Calculated properties

When MnCs2Te2 (Ibam, orthorhombic) (uniaxial [010] strain of -4.5%, laterally clamped) is calculated with DFT-PBEsol, the total magnetic moment per atom is 1.00 μB per atom.

When MnCoFe2 (R3m, rhombohedral) (biaxially strained by -1.5% in the (0001) plane, cell otherwise fixed) is calculated with DFT-PBE (remark: doubtful), the total magnetic moment per atom is 0.87 μB per atom.

When MnSbO2F2 (C2/c, monoclinic) is calculated with PBE+U, the total magnetic moment per atom is 0.67 μB per atom.

When CoRu4SiP2 (Pbam, orthorhombic) is calculated with DFT-PBE, the total magnetic moment per atom is 0.00 μB per atom.

We ran RPBE on CrMoS6 (Fm-3m, cubic) and found that its total magnetic moment per atom is 0.15 μB per atom.

When V3NbO8 (Cmmm, orthorhombic) is calculated with DFT-PBE, the total magnetic moment per atom is 0.33 μB per atom.

When ordered Co2In0.5Ga0.5 (P-6m2, hexagonal) is calculated with DFT-PBEsol, the total magnetic moment per atom is 0.64 μB per atom.

We ran DFT-PBEsol on Ni6CoPd (R-3m, rhombohedral) (at p = 20 GPa) and found that its total magnetic moment per atom is 0.64 μB per atom.

We ran DFT (LDA) on NiCo7 (Pmm2, orthorhombic) (+1.5% equibiaxial strain in (001)) and found that its total magnetic moment per atom is 1.47 μB per atom.

We ran DFT-PBEsol on HfFe2CaO6 (R32, rhombohedral) (at p = 1.5 GPa) and found that its total magnetic moment per atom is 0.57 μB per atom.

When Tl6Ni3Ba (Cmcm, orthorhombic) is calculated with DFT-PBE, the total magnetic moment per atom is 0.00 μB per atom.

We ran DFT-PBEsol on Cr2CuSe4 (Fd-3m, cubic) and found that its total magnetic moment per atom is 0.74 μB per atom. Experiment gives Cr2CuSe4 (Fd-3m) a saturation moment per atom of 0.7157 μB (single crystal, magnetization).

When PdPtFeMn (Cmmm, orthorhombic) is calculated with DFT (LDA), the total magnetic moment per atom is 1.77 μB per atom.

When DyPbSrSbO6 (F-43m, cubic) (cell parameters taken from SrBaDySbO6) is calculated with DFT-PBE, the total magnetic moment per atom is 0.50 μB per atom.

When Ti2Y2O3S3 (P-4m2, tetragonal) (at p = 2.5 GPa) is calculated with DFT-PBEsol, the total magnetic moment per atom is 0.08 μB per atom.

When Mn2ZnS3 (Immm) (+4.5% uniaxial strain along [001]) is calculated with SCAN (remark: not the ground state), the total magnetic moment per atom is 1.65 μB per atom.

When GdCs3Cl6 (Fm-3m, cubic) is calculated with PBE+U, the total magnetic moment per atom is 0.70 μB per atom.

When InCo3N (Pm-3m, cubic) is calculated with DFT-PBEsol, the total magnetic moment per atom is 0.53 μB per atom.

When MnRh2Ba3O9 (P63/mmc, hexagonal) is calculated with PBE+U, the total magnetic moment per atom is 0.00 μB per atom.

When PtMn3 (Pm-3m) is calculated with DFT-PBE (remark: not the ground state), the total magnetic moment per atom is 0.57 μB per atom.

We ran DFT-PBE on Ga2FeMn (P4/mmm, tetragonal) and found that its total magnetic moment per atom is 1.06 μB per atom.

When Nb2TiO6 (P-3m1) is calculated with DFT (LDA), the total magnetic moment per atom is 0.21 μB per atom.

We ran PBE+U on V2TlNaO6 (C2/c, monoclinic) and found that its total magnetic moment per atom is 0.00 μB per atom.

We ran DFT (LDA) on CuSc2S3Se (P-6m2, hexagonal) and found that its total magnetic moment per atom is 0.00 μB per atom.

We ran DFT-PBE on Fe8NbHf3 (P3m1, trigonal) (-0.8% axial strain in the [0001] direction) and found that its total magnetic moment per atom is 0.96 μB per atom.

We ran PBE+U on Mo2NiRbO8 (P-3m1, trigonal) and found that its total magnetic moment per atom is 0.08 μB per atom.

We ran DFT-PBEsol on CoIr (R-3m, rhombohedral) (+1% equibiaxial strain in (0001)) and found that its total magnetic moment per atom is 0.00 μB per atom.

We ran revPBE on a two-dimensional crystal of nickel monoxide and found that its total magnetic moment per atom is 0.59 μB per atom.

When VMoSe4 (P-6m2, hexagonal) is calculated with DFT (LDA), the total magnetic moment per atom is 0.08 μB per atom.

We ran HSEsol on Ca4Al2Mn2O11 (P4/mmm) (remark: not the ground state) and found that its total magnetic moment per atom is 0.32 μB per atom.

We ran DFT-PBEsol on gadolinium ferrite (Pm-3m, cubic) (at p = 20 GPa) and found that its total magnetic moment per atom is 1.87 μB per atom. When GdFeO3 (orthoferrite, Pnma) at ambient pressure is measured, the saturation moment per atom is 0.0098 μB (in a saturating field, weak ferromagnetic moment of canted antiferromagnet).

When Ru2Co (Fm-3m, cubic) is calculated with DFT (r2SCAN), the total magnetic moment per atom is 0.70 μB per atom.